| compound | symmetry | functional | cell volume per atom [A^3/atom] | measured |
|---|---|---|---|---|
| tetragonal ordered Cd₀.₅Hg₀.₅Te | P4̄m2 | PBEsol | 34 | - |
| orthorhombic GaAl₅As₅P | Pmm2 | GFN1-xTB (tight binding) | 22 | - |
| monoclinic ordered WSe₁.₅S₀.₅ | Cm | PBE+D3(BJ) | 19 | - |
| Si | - | PBEsol | 20 | volume = 20.02 Å³/atom (298 K, diffraction) |
| orthorhombic TiPtCuAl₃ | Amm2 | PET-OMat-S (machine-learned potential) | 15 | - |
| CuPt-ordered Ga2PAs | R3m | PET-OMat-S (machine-learned potential) | 22 | - |
| HfPtSe2Te2 | Pm | PBE+D3(BJ) | 24 | - |
| rhombohedral SrTiO₃ | R3m | PET-OMat-S (machine-learned potential) | 12 | SrTiO3 (Pm-3m): volume = 11.91 Å³/atom (diffraction) |
| WMoSe4 | Pmma | optB88-vdW | 21 | - |
| orthorhombic InGa₃P₃As | Amm2 | vdW-DF-cx | 23 | - |
| BaSrZrSnO6 | F-43m | LDA | 14 | - |
| tetragonal ordered Al₀.₅Ga₀.₅Sb | P4̄m2 | SevenNet-l3i5 (machine-learned potential) | 30 | - |